{"formula": "orthorhombic OsOF3", "sg": "P2_12_12_1, #19", "xc": "r2SCAN meta-GGA", "cell volume per atom [Å^3/atom]": 12.2}
{"formula": "monoclinic titanium palladium antimonide (Ti2Pd8Sb)", "sg": "C2/m, #12", "xc": "r2SCAN meta-GGA", "cell volume per atom [Å^3/atom]": 15.6}
{"formula": "tetragonal Zr-Cu-Zn compound Zr5CuZn4", "sg": "P4/mmm, #123", "xc": "r2SCAN meta-GGA", "cell volume per atom [Å^3/atom]": 18.1}
{"formula": "rhombohedral thallium terbium thulium sulfide (Tl4Tb3TmS8)", "sg": "R-3m, #166", "xc": "r2SCAN+rVV10", "cell volume per atom [Å^3/atom]": 25.6}
{"formula": "monoclinic cesium promethium samarium telluride (Cs3Pm2SmTe6)", "sg": "C2/m, #12", "xc": "r2SCAN+rVV10", "cell volume per atom [Å^3/atom]": 40.4}
{"formula": "monoclinic UK2O2F4", "sg": "C2/m, #12", "xc": "r2SCAN meta-GGA", "cell volume per atom [Å^3/atom]": 16.5}
{"formula": "triclinic C19H16FeOS", "sg": "P1, #1", "xc": "r2SCAN+rVV10", "cell volume per atom [Å^3/atom]": 9.4}
{"formula": "monoclinic C10H4Br4N2", "sg": "Cc, #9", "observed": "volume = 15.21 Å³/atom (110 K, diffraction)", "xc": "r2SCAN+rVV10", "cell volume per atom [Å^3/atom]": 14.9}
{"formula": "orthorhombic lanthanum gallium germanide (La2Ga3Ge)", "sg": "Pmm2, #25", "xc": "r2SCAN meta-GGA", "cell volume per atom [Å^3/atom]": 23.5}
{"formula": "monoclinic Cu-Au-Zn compound Cu2Au4Zn3", "sg": "C2/m, #12", "xc": "r2SCAN meta-GGA", "cell volume per atom [Å^3/atom]": 15.0}
{"formula": "tetragonal Ti-Pd-Cu compound TiPd6Cu", "sg": "P4/mmm, #123", "xc": "r2SCAN meta-GGA", "cell volume per atom [Å^3/atom]": 14.5}
{"formula": "tetragonal YCmV2O8", "sg": "I-4m2, #119", "xc": "r2SCAN meta-GGA", "cell volume per atom [Å^3/atom]": 13.8}
{"formula": "tetragonal calcium nickel platinum germanide (Ca2Ni3PtGe4)", "sg": "P-4m2, #115", "xc": "r2SCAN meta-GGA", "cell volume per atom [Å^3/atom]": 16.6}
{"formula": "Pt3CuAs8", "sg": "R-3", "xc": "r2SCAN meta-GGA", "cell volume per atom [Å^3/atom]": 18.0}
{"formula": "triclinic C9H17B10NO", "sg": "P-1, #2", "xc": "r2SCAN+rVV10", "cell volume per atom [Å^3/atom]": 9.2}
{"formula": "triclinic nickel zinc silicide (Ni3ZnSi2)", "sg": "P1, #1", "xc": "r2SCAN meta-GGA", "cell volume per atom [Å^3/atom]": 11.3}